Computed values

compound; symmetry; case; method; remark; result; observed
trigonal Mg3Cd2HgS6; P3m1; -; PBEsol; -; formation energy -0.94 eV/atom; -
tetragonal WRu5Al4; P4/mmm; -; PBEsol; -; volume 13.5 Å³/atom; -
Ga6As5Sb; P-4m2; -; LDA; -; volume 23.3 Å³/atom; -
rhombohedral KNaPbHgCl6; R3; -; PET-MAD-S 1.6 (machine-learned potential); -; "shear modulus (Hill average) 5.40 GPa; Young's modulus (Hill average) 15.16 GPa; elastic constant C11 36.44 GPa; elastic constant C12 25.05 GPa; elastic constant C13 21.67 GPa; elastic constant C33 31.60 GPa"; -
NbTaAl; Imma; on the lattice of NbWAl; PET-OMat-S (machine-learned potential); without LO-TO splitting; highest zone-center phonon frequency 514 cm-1; -
Ag2HgGeSSe3; Cm; +0.5% biaxial strain in the (001) plane; r2SCAN; -; volume 25.6 Å³/atom; -
MgAs2; I4122; -; HSE06; -; computed band gap 1.51 eV; -
tetragonal MgHfZrAg; P4mm; -; PBEsol; -; volume 20.4 Å³/atom; -
InAs; Pa-3; -; GFN1-xTB (tight binding); without LO-TO splitting; highest zone-center phonon frequency 236 cm-1; InAs (F-43m): highest zone-centre phonon 214.8 cm⁻¹
hexagonal Zr2S; P63/mmc; uniaxial strain ε = +1.5% along [0001]; HSEsol; without LO-TO splitting; highest zone-center phonon frequency 331 cm-1; -
orthorhombic Nb3CuAu2Zn6; Cmmm; uniaxial strain ε = -3.6% along [010]; r²SCAN+SOC; doubtful; energy relative to the unstrained cell 5.069 meV/atom; -
tetragonal Ta3Nb4; I4/mmm; (110) biaxial strain, ε = +1.5%; PBEsol; -; lowest optical phonon at the zone centre (negative if imaginary) 33.87 cm⁻¹; -